First-principles data

According to PET-OMat-S (machine-learned potential), AlGa2N3 (aluminum gallium nitride) (space group P3m1, No. 156) (remark: without LO-TO splitting) has a highest optical phonon frequency at Γ of 735 1/cm.
At the r²SCAN level, PtCoSi (space group F-43m) shows a density of electronic states g(E) within roughly 0.2 eV on either side of the Fermi level of 0.438 states/eV per atom and an average band velocity magnitude at E_F of 6.623 10⁵ m/s.
At the r2SCAN+D3(BJ) level, Cd1 P1 Se3 (space group R-3, No. 148) (+2% biaxial strain parallel to (0001)) shows an E(ε) − E(0) of 6.235 meV per atom and an average in-plane stress (tensile positive) of 2.086 GPa.
At the r2SCAN+D3(BJ) level, Al1 As2 B4 N3 (space group Cm, No. 8) shows a cell parameter a of 7.972 Å, a unit-cell parameter b of 6.998 Å, a cell parameter along the c axis of 5.021 Å, a crystal density of 3.266 g/cm^3, a ⟨d_NN⟩ of 1.589 Å and a conventional unit cell angle β of 108.0 deg.
At the GGA-PBE level, Ge1 O4 Si1 (space group I-4, No. 82) shows a cell parameter a of 5.048 Å, a cell parameter along the c axis of 7.506 Å, a crystal density of 2.861 g/cm^3 and a ⟨d_NN⟩ of 1.657 Å.
At the GGA-PBE level, YIn2AlO6 (yttrium indium aluminum oxide) (space group R3, No. 146) shows a m_h* (harmonic average over directions) of 2.078 m₀.
At the LDA level, Y2InN3 (yttrium indium nitride) (space group I4/mmm, No. 139) (remark: without LO-TO splitting) shows a highest optical phonon frequency at Γ of 579 1/cm.
When Ge1 Te1 (Fm-3m) is measured, the volume is 27.27 Å³/atom (diffraction). According to PW91, Ge1 Te1 (space group F-43m, No. 216) has a cell volume per atom of 38.4 Å³ per atom.
According to GGA-PBE, Sc3Ru2CoGe3 (scandium ruthenium cobalt germanide) (space group Amm2, No. 38) has a maximum local spin moment of 0.000 μ_B.
At the HSE06@PBE level, a sheet of InS shows a computed band-gap energy of 2.48 eV.
At the GGA-PBEsol level, Be2MgZn2O5 (beryllium magnesium zinc oxide) (space group Cm, No. 8) (-3% biaxial strain parallel to (001)) shows an E(ε) − E(0) of 11.06 meV per atom and an average in-plane stress (tensile positive) of -6.253 GPa.
According to PBE+U, LuMn3B4O12 (space group R32) has a maximum local spin moment of 4.110 μ_B.
At the GGA-PBE level, Br2 Cs3 O2 Rb3 (space group Fmmm, No. 69) (remark: doubtful: the gap is so narrow that the bands may be inverted) shows a m_e* of 0.32 m₀.
According to GGA-PBE, C1 N1 Zr3 (space group R3c, No. 161) (+3.6% biaxial strain parallel to (0001)) has a density of electronic states g(E) within roughly 0.2 eV on either side of the Fermi level of 0.817 states/eV per atom, an E(ε) − E(0) of 43.56 meV per atom and an average in-plane stress (tensile positive) of 12.22 GPa.
At the SCAN level, VNb2WC4 (space group Pmm2) (on the lattice of TaNb2WC4) shows a density of electronic states g(E) within roughly 0.2 eV on either side of the Fermi level of 0.675 states/eV per atom.
According to PET-MAD-S 1.6 (machine-learned potential), ZrCo6Ge6 (zirconium cobalt germanide) (space group P6/mmm, No. 191) ((0001) in-plane biaxial strain of +3%, no out-of-plane cell relaxation) has an E(ε) − E(0) of 24.61 meV per atom and an average in-plane stress (tensile positive) of 9.516 GPa.
At the GGA-PBEsol level, ScHf2TaO8 (scandium hafnium tantalum oxide) (space group I-4, No. 82) (+2% biaxial strain parallel to (001)) (remark: doubtful) shows a m_h* (harmonic average over directions) of 1.620 m₀.
According to LDA, a sheet of InGaSe2 (remark: doubtful) has a m_h* (harmonic average over directions) of 3.829 m₀.
At the PET-OMat-S (machine-learned potential) level, the Cd-Pt-In-Pb compound CdPtInPb (space group F-43m, No. 216) (remark: without LO-TO splitting) shows a highest optical phonon frequency at Γ of 98 1/cm.
At the GGA-PBEsol level, Ca3ZnO4 (calcium zinc oxide) (space group Pm-3m, No. 221) shows a cell volume per atom of 12.7 Å³ per atom.
According to GGA-PBE, RuPtInSb (space group Cm) has a computed band-gap energy of 0.00 eV.
At the GGA-PBEsol level, C1 Ge2 Si2 Zr1 (space group P3m1, No. 156) shows a crystal density of 5.168 g/cm^3, a ⟨d_NN⟩ of 2.209 Å, a cell parameter a of 3.143 Å, a cell parameter along the c axis of 11.45 Å and a mean distance between the zirconium site and the 10 closest atoms of 3.006 Å.
According to GGA-PBE, Hf3ZrN4 (hafnium zirconium nitride) (space group Imm2, No. 44) has a density of electronic states g(E) within roughly 0.2 eV on either side of the Fermi level of 0.244 states/eV per atom.
At the GGA-PBEsol level, C1 Re2 Si1 Y1 (space group Cmcm, No. 63) (-1.5% uniaxial deformation along [100]) shows a density of electronic states g(E) within roughly 0.2 eV on either side of the Fermi level of 0.462 states/eV per atom, an E(ε) − E(0) of 2.142 meV per atom and a stress along the uniaxial loading direction (positive for tension) of -2.423 GPa.